DFT results

Crystal; Symmetry; Case; Theory; Remark; Result; experiment
Li1 O2 Ti1; I41/amd; -; DFT-LDA; doubtful: it includes the strain energy of another functional's geometry; energy of formation -3.06 eV/atom; -
Li1 Mn1 O4 V1; Cmcm; N(O) center (4-fold site), 6.25% N doping; r2SCAN meta-GGA; not the ground state; "lattice constant a 5.720 Å; lattice constant b 8.535 Å; lattice constant c 6.300 Å; mean distance from the doped site to its nearest neighbour 1.792 Å; change in volume per atom -1.499 %"; -
magnesium tantalate; Pmn21; -; HSE06@PBE; -; "calculated widest gap near the Fermi level 5.055 eV; calculated gap between filled and empty levels 5.055 eV"; MgTa2O6 (P42/mnm): band gap = 4.28 eV (absorption edge in optical transmission)
FeB-type YPt; -; -; PW91; -; density of states within about 0.2 eV of the Fermi level 0.595 states/eV per atom; -
Ge6 Pb1 Sn1 Te8; Cm; -; r2SCAN meta-GGA; -; energy of formation -0.11 eV/atom; -
In1 Sb3 Te6; -; As(Te) center (site 5 of 6) in a sheet, substituted fraction x = 1/12; DFT-LDA; -; "calculated widest gap near the Fermi level 0.309 eV; calculated gap between filled and empty levels 0.000 eV"; -
(11-20)-oriented Cd1 Hg1 S1 Te1 surface; P3m1; 8.7-Å-thick slab; PBE+D3(BJ); -; ionization energy 5.41 eV; -
Ga1 In3 Sb4; R3m; -; r2SCAN meta-GGA; -; density of states within about 0.4 eV of the Fermi level 0.057 states/eV per atom; -